DFT (PBEsol) run on Lu6As3Sb2Bi (C2/m) finished: atomic volume = 24.7 Å³ per atom
HSE06 hybrid DFT run on CdGaAlSe₃Te (P1, #1) finished: atomic volume = 27.9 Å³ per atom
r2SCAN+D3(BJ) run on TiSnTaS₆ (P3m1, #156) finished: atomic volume = 20.5 Å³ per atom
DFT (PBEsol) run on Ir₂Co₈CuNi (C2, #5) finished: atomic volume = 11.2 Å³ per atom
MS1 run on CoV (Pm3̄m, #221) finished: atomic volume = 12.1 Å³ per atom
r2SCAN+D3(BJ) run on C8H8Br4 (P21/c), +0.75% biaxial strain in the (001) plane finished: atomic volume = 13.2 Å³ per atom; vs experiment: unstrained C8H8Br4 (P21/c): volume 13.40 Å³/atom (173 K, diffraction)
r2SCAN+rVV10 run on Fe2OTeCl2 (Pmmn), at 1 GPa finished: atomic volume = 18.8 Å³ per atom
DFT (PBEsol) run on B₂Al₆N₄Sb₃As (Cm, #8) finished: atomic volume = 17.1 Å³ per atom